Simulation summary

PBE gives SnPb2SiGe4 (space group Amm2) (+1.5% biaxial strain in the (010) plane) (remark: doubtful: the average over energy may be far from the value at the Fermi level itself, and can even change the other way) a DOS within ~0.2 eV of E_F of 0.143 states/eV per atom. Experimentally, ZnS (phase not stated) has an electron mass of 0.27 m_e (300 K, zincblende and wurtzite not distinguished). mBJ predicts that 4H-ZnS has an electron effective mass of 0.27 m0. r²SCAN gives TaPbSe2 (space group P-6m2, #187) (-3% uniaxial strain along [11-20]) a DOS within ~0.2 eV of E_F of 0.392 states/eV per atom, an average electron speed at the Fermi level of 5.464 10⁵ m/s and a tension-positive uniaxial stress of -3.918 GPa. PBEsol gives CdCuO2 (space group P4/mmm) (remark: without LO-TO splitting) a highest-frequency Γ mode without LO–TO splitting of 499 cm^-1. MACE-MPA-0+D3(BJ) (machine-learned potential) predicts that ordered Mg0.5Zn0.5O (space group P3m1, #156) has a shear modulus (VRH average) of 42.51 GPa, a modulus of elasticity (Hill average) of 115.4 GPa and a total energy with respect to the Pmn21 structure of 0.37 meV atom⁻¹. When unstrained PbCl2 (orthorhombic, Pnma) is measured, the band gap is 4.88 eV (298 K). PBE0@PBE predicts that PbCl2 (space group P42/mnm) (on the lattice of PbBr2) has a calculated direct gap E_g,dir of 4.965 eV. As measured, unstrained PtBi2 (Pa-3) has a volume of 25.09 Å³/atom (diffraction). PET-OMat-S (machine-learned potential) predicts that trigonal PtBi2 (space group P31m, #157) (-4.5% biaxial strain in the (0001) plane) has an atomic volume of 26.6 Å3/atom. r²SCAN+rVV10 gives hexagonal InGaO3 (space group P63/mmc, #194) (-1.5% uniaxial strain along [0001]) a directional harmonic mean hole mass ⟨1/m_h*⟩⁻¹ of 1.536 m0.